DFT results

Formula, Symmetry, System, Functional, Result, observed
Hf2ZrSe6, "P-3m1, trigonal", +0.8% biaxial strain in the (0001) plane, rev-vdW-DF2, "energy relative to the unstrained cell 1.407 meV/atom; mean in-plane stress, positive in tension 1.084 GPa", -
fluorite-type CuAl2, -, -, EAM (force field), volume 17.0 Å³/atom, CuAl2 (I4/mcm): volume = 14.96 Å³/atom (diffraction)
Li2AuZnCd4, R3m, -, RPBE, density of states within about 0.2 eV of the Fermi level 0.281 states/eV per atom, -
GeSi3O8, "Pmmm, orthorhombic", -, DFT (LDA), volume 8.1 Å³/atom, -
Zr3Si5C8, "P3m1, trigonal", -, DFT (LDA), mean electron mass 0.85 m_e, -
orthorhombic CaH2, -, -, DFT-PBE, energy of formation -0.56 eV/atom, formation enthalpy = -186.2 kJ/mol (298 K)
beta-tin Si, "I41/amd, tetragonal", -1% biaxial strain in the (001) plane, GFN1-xTB (tight binding), lowest optical phonon at the zone centre (negative if imaginary) 139.1 cm⁻¹, -
Bi2RuFeO6, "C2/m, monoclinic", at 4.5 GPa, DFT (r2SCAN), net moment 0.60 μB/atom, -
In2AlP3, "P3m1, trigonal", -, r²SCAN+rVV10, calculated smallest direct gap 1.722 eV, -
Pb2Hg2SeTe3, "Cm, monoclinic", -1.2% uniaxial strain along [010], SevenNet-0 (machine-learned potential), volume 35.7 Å³/atom, -
BN, F-43m, -2.4% biaxial strain in the (001) plane, DFT-PBE, lowest optical phonon at the zone centre (negative if imaginary) 1062 cm⁻¹; mean electronic relative permittivity 4.575, "unstrained BN (zincblende, F-43m): electronic permittivity = 4.5"
InGe2SbS5, -, freestanding sheet, GLLB-SC, hole mass (harmonic mean over directions) 0.819 m_e, -